Experimentally, Al2O3 (C2/m) has a density of 3600 kg/m³ (θ, approximate value) and a = 11.854, b = 2.904, c = 5.622 Å (neutron powder diffraction, on the paper's own axes). DFT-PBEsol predicts that θ-Al2O3 (space group C2/m) has a crystallographic density Dx of 3.591 g/cm³, a mean nearest-neighbor separation of 1.792 Å, a lattice parameter a of 11.81 Å, a unit cell dimension b of 2.921 Å, a c-axis lattice parameter of 5.637 Å and a conventional unit cell angle β of 104.1 deg. Measurements on S (S8 molecular solid, Fddd) find a density of 2.07 g/cm³ (298 K). DFT-PBE gives S (space group C2/m) a crystallographic density Dx of 2.682 g/cm³, a mean nearest-neighbor separation of 2.278 Å, a unit cell dimension b of 3.580 Å and a conventional unit cell angle β of 101.8 deg. DFT-PBE predicts that ordered BaHf0.5Zr0.5O3 (space group P4/mmm) (external pressure of 12 GPa) has a crystallographic density Dx of 7.615 g/cm³, a mean nearest-neighbor separation of 2.225 Å and a ⟨d⟩ from the Ba site to its 12 NNs of 2.912 Å. Measurements on Al (phase not stated) find a density of 2.7 g/cm³ (293 K, cubic). DFT-PBEsol predicts that dhcp Al (space group P63/mmc) has a crystallographic density Dx of 2.759 g/cm³, a mean nearest-neighbor separation of 2.824 Å, a lattice parameter a of 2.824 Å, a c-axis lattice parameter of 9.405 Å and a ⟨d⟩ from the Al site to its 12 NNs of 2.843 Å. DFT-PBE gives Hf2ZrCrC4 (space group C2/m) a crystallographic density Dx of 9.666 g/cm³, a mean nearest-neighbor separation of 2.235 Å, a lattice parameter a of 10.62 Å, a unit cell dimension b of 3.246 Å, a c-axis lattice parameter of 5.541 Å and a conventional unit cell angle β of 99.46 deg. PBE+D3(BJ) gives Cl4I4SbV (space group Pmmm) a crystallographic density Dx of 4.517 g/cm³, a mean nearest-neighbor separation of 2.559 Å, a lattice parameter a of 3.960 Å, a unit cell dimension b of 8.109 Å, a c-axis lattice parameter of 9.412 Å and a ⟨d⟩ from the V site to its 2 NNs of 2.232 Å. DFT-PBE predicts that C2MoSi (space group P63mc) has a crystallographic density Dx of 5.226 g/cm³, a mean nearest-neighbor separation of 1.939 Å, a lattice parameter a of 3.116 Å, a c-axis lattice parameter of 11.19 Å and a ⟨d⟩ from the Mo site to its 4 NNs of 2.053 Å. DFT-PBEsol predicts that the indium vanadium nitride In3V3N8 (space group P-6) has a crystallographic density Dx of 4.909 g/cm³, a mean nearest-neighbor separation of 1.844 Å, a lattice parameter a of 8.553 Å, a c-axis lattice parameter of 3.254 Å and a ⟨d⟩ from the In site to its 4 NNs of 2.119 Å. DFT-PBE predicts that the indium gallium antimonide InGa2Sb3 (space group P63mc) has a crystallographic density Dx of 5.329 g/cm³, a mean nearest-neighbor separation of 2.726 Å, a lattice parameter a of 4.482 Å, a c-axis lattice parameter of 22.19 Å and a ⟨d⟩ from the Sb site to its 4 NNs of 2.756 Å. Experiment gives PtGa (P213) a = 4.91 Å (FeSi type, X-ray diffraction). DFT-r2SCAN gives the Pt-Ga compound PtGa (space group P213) a crystallographic density Dx of 14.75 g/cm³, a mean nearest-neighbor separation of 2.602 Å, a lattice parameter a of 4.922 Å and a ⟨d⟩ from the Ga site to its 7 NNs of 2.635 Å. DFT-PBEsol predicts that the calcium indium oxide Ca2In2O5 (space group C2/c) has a crystallographic density Dx of 5.304 g/cm³, a mean nearest-neighbor separation of 2.146 Å, a lattice parameter a of 9.862 Å, a unit cell dimension b of 5.902 Å, a c-axis lattice parameter of 9.612 Å and a conventional unit cell angle β of 119.2 deg. DFT-PBEsol predicts that the palladium chromium nickel oxide Pd2CrNiO4 (space group P2/m) has a crystallographic density Dx of 7.523 g/cm³, a mean nearest-neighbor separation of 1.948 Å, a lattice parameter a of 4.937 Å, a unit cell dimension b of 2.892 Å, a c-axis lattice parameter of 6.205 Å and a conventional unit cell angle β of 105.1 deg. DFT-PBE gives Co2Pt2SiGe (space group Pm) a crystallographic density Dx of 12.70 g/cm³, a mean nearest-neighbor separation of 2.376 Å, a lattice parameter a of 5.473 Å, a unit cell dimension b of 3.831 Å, a c-axis lattice parameter of 7.594 Å and a conventional unit cell angle β of 90.76 deg. DFT-PBEsol gives Mn2AuNiSb2 (space group P-62m) a crystallographic density Dx of 9.453 g/cm³, a mean nearest-neighbor separation of 2.633 Å, a lattice parameter a of 6.872 Å, a c-axis lattice parameter of 7.848 Å and a ⟨d⟩ from the Au site to its 12 NNs of 2.998 Å. DFT (LDA) gives the tantalum vanadium sulfide TaVS5 (space group Pm) a crystallographic density Dx of 4.784 g/cm³, a mean nearest-neighbor separation of 2.271 Å, a lattice parameter a of 4.539 Å, a unit cell dimension b of 4.120 Å, a c-axis lattice parameter of 7.283 Å and a conventional unit cell angle β of 91.79 deg. When unstrained SnSb (B1, Fm-3m) is measured, the density is 6.94 g/cm³. DFT-r2SCAN predicts that NaCl-type tin antimonide (under uniaxial strain of -0.5% in the [001] direction) has a crystallographic density Dx of 6.928 g/cm³, a mean nearest-neighbor separation of 3.054 Å, a smallest first-neighbour distance of antimony of 3.054 Å, a longest Sb bond length in the first coordination shell of 3.072 Å and an average lateral strain of 0.071 %. DFT-PBEsol predicts that the hafnium tungsten oxide HfWO5 (space group I4mm) has a crystallographic density Dx of 5.472 g/cm³, a mean nearest-neighbor separation of 1.867 Å, a lattice parameter a of 5.279 Å, a c-axis lattice parameter of 9.634 Å and a ⟨d⟩ from the Hf site to its 5 NNs of 2.000 Å. DFT-PBEsol gives Pd3Bi2CuSn2 (space group Pmm2) a crystallographic density Dx of 10.43 g/cm³, a mean nearest-neighbor separation of 2.694 Å, a lattice parameter a of 4.045 Å, a unit cell dimension b of 6.833 Å, a c-axis lattice parameter of 5.980 Å and a ⟨d⟩ from the Bi site to its 12 NNs of 3.236 Å. DFT-PBE gives ordered Al1.5Ga0.5O3 (space group R3) a crystallographic density Dx of 4.513 g/cm³, a mean nearest-neighbor separation of 1.887 Å, a lattice parameter a of 4.872 Å, a c-axis lattice parameter of 13.24 Å and a ⟨d⟩ from the Al site to its 6 NNs of 1.936 Å. DFT-PBE predicts that N2OTi2 (space group Cmc21) has a crystallographic density Dx of 2.779 g/cm³, a mean nearest-neighbor separation of 1.860 Å, a lattice parameter a of 10.10 Å, a unit cell dimension b of 6.051 Å, a c-axis lattice parameter of 5.466 Å and a ⟨d⟩ from the Ti site to its 4 NNs of 1.896 Å. DFT-PBEsol predicts that the tantalum niobium sulfide TaNbS5 (space group I4mm) has a crystallographic density Dx of 3.067 g/cm³, a mean nearest-neighbor separation of 2.311 Å, a lattice parameter a of 6.434 Å, a c-axis lattice parameter of 11.36 Å and a ⟨d⟩ from the S site to its 2 NNs of 2.330 Å. DFT-PBEsol predicts that CCdSiTe (space group P3m1) has a crystallographic density Dx of 5.332 g/cm³, a mean nearest-neighbor separation of 2.113 Å, a lattice parameter a of 3.858 Å, a c-axis lattice parameter of 6.767 Å and a ⟨d⟩ from the Te site to its 3 NNs of 2.680 Å. rVV10 gives C3GePb4 (space group P3m1) a crystallographic density Dx of 8.513 g/cm³, a mean nearest-neighbor separation of 2.404 Å, a lattice parameter a of 3.932 Å and a mean distance between the Pb site and its first-shell neighbors of 2.376 Å. As measured, MgO (Fm-3m) has a density of 3.58 g/cm³ (Irtran 5). DFT-PBE predicts that MgO (magnesium oxide) (space group P63mc) has a crystallographic density Dx of 2.742 g/cm³, a mean nearest-neighbor separation of 1.991 Å, a lattice parameter a of 3.277 Å, a c-axis lattice parameter of 10.50 Å and a ⟨d⟩ from the O site to its 4 NNs of 1.994 Å. In experiments on Sb (P63/mmc), a = 3.33, c = 5.23 Å (diffraction). In experiments on Sb (trigonal, R-3m), the density is 6.691 g/cm³ (single crystal, 298 K). PBE+D3(BJ) gives Sb (antimony) (space group P63/mmc) a crystallographic density Dx of 7.060 g/cm³, a mean nearest-neighbor separation of 3.089 Å, a lattice parameter a of 4.043 Å, a c-axis lattice parameter of 4.046 Å and a shortest interatomic distance involving Sb of 3.089 Å. DFT-PBE predicts that ordered Ba0.5Sr0.5HfO3 (space group P4/mmm) (P4/mmm-type order, 33% pairs of dissimilar atoms) has a crystallographic density Dx of 7.710 g/cm³ and a mean nearest-neighbor separation of 2.253 Å. DFT (LDA) gives CuPt-ordered GaP0.5As0.5 a crystallographic density Dx of 4.909 g/cm³ and a mean nearest-neighbor separation of 2.357 Å. DFT-r2SCAN predicts that Hf3VWC5 (space group R3m) has a crystallographic density Dx of 12.26 g/cm³, a mean nearest-neighbor separation of 2.215 Å, a lattice parameter a of 3.169 Å, a c-axis lattice parameter of 38.79 Å and a ⟨d⟩ from the Hf site to its 6 NNs of 2.279 Å. DFT-PBE gives Ni2Cu2Al (space group I4/mmm) a crystallographic density Dx of 7.654 g/cm³, a mean nearest-neighbor separation of 2.468 Å, a lattice parameter a of 2.841 Å, a c-axis lattice parameter of 14.60 Å and a ⟨d⟩ from the Ni site to its 8 NNs of 2.484 Å. In the lab, unstrained Fe (bc cubic, Im-3m) shows a density of 7.86 g/cm³ (293 K). DFT-PBEsol gives bcc Fe (space group Im-3m) (-2.4% uniaxial strain along [001]) a crystallographic density Dx of 8.638 g/cm³, a mean nearest-neighbor separation of 2.408 Å, a smallest first-neighbour distance of iron of 2.408 Å, a longest Fe bond length in the first coordination shell of 2.408 Å and an average lateral strain of 0.815 %. DFT-PBEsol predicts that GaP2Sb (space group Ima2) has a crystallographic density Dx of 4.813 g/cm³, a mean nearest-neighbor separation of 2.433 Å, a lattice parameter a of 7.696 Å, a unit cell dimension b of 9.602 Å, a c-axis lattice parameter of 9.466 Å and a ⟨d⟩ from the Sb site to its 4 NNs of 2.698 Å. DFT-r2SCAN gives the Ca-Ga compound CaGa6 (space group Pm-3m) a crystallographic density Dx of 3.719 g/cm³, a mean nearest-neighbor separation of 2.596 Å, a lattice parameter a of 5.893 Å and a ⟨d⟩ from the Ga site to its 5 NNs of 2.490 Å.